PBE gives BaRu$_2$Sb$_2$ (I4/mmm, tetragonal) a formation energy of -0.42 eV per atom.
r2SCAN predicts that CaO (I-43m) has a formation energy of -2.88 eV per atom. Measurements on CaO (rock salt, Fm-3m) find a formation enthalpy of -151.7 kcal/mol.
PBE gives ZrNi5 (P6/mmm) a formation energy of -0.30 eV per atom. Experimentally, ZrNi5 (F-43m) has a formation enthalpy of -210 kJ/mol, or -0.362 eV per atom.
HSEsol gives Cs$_2$Pt$_3$Se$_4$ (R$\bar{3}$m, rhombohedral) a formation energy of -0.88 eV per atom.
PBE gives TiNb2InB4 (P-6m2) a formation energy of -0.74 eV per atom.
r2SCAN gives K$_2$Lu$_2$Bi$_2$F (I4/mmm, tetragonal) a formation energy of -1.31 eV per atom.
PBE0 predicts that SrZrF$_6$ (Fm$\bar{3}$m, cubic) has a formation energy of -4.04 eV per atom.
r2SCAN predicts that gamma-In$_2$S$_3$ has a formation energy of -0.72 eV per atom. As measured, In2S3 (I41/amd) has a formation enthalpy of -355.8 kJ/mol (298 K).
r2SCAN predicts that SrTi(BO$_3$)$_2$ (P6$_3$/m, hexagonal) has a formation energy of -3.04 eV per atom.
r2SCAN+U gives Cr$_3$VO$_8$ (Immm, orthorhombic) a formation energy of -2.19 eV per atom.
r2SCAN predicts that La$_2$Rh$_3$IrSi$_4$ (Ibam, orthorhombic) has a formation energy of -1.13 eV per atom.
r2SCAN predicts that Zn2GaSi2As5 (C2) has a formation energy of -0.30 eV per atom.
r2SCAN gives Sr3Ir2O9 (R-3m) a formation energy of -1.88 eV per atom.
r2SCAN+rVV10 gives FeNiPt$_2$ (P4/mmm, tetragonal) a formation energy of -0.30 eV per atom.
PBE gives RbScO$_2$ (P6$_3$/mmc, hexagonal) a formation energy of -2.65 eV per atom.
r2SCAN+rVV10 gives Rb$_2$CoO$_3$ (Cmcm, orthorhombic) a formation energy of -1.47 eV per atom.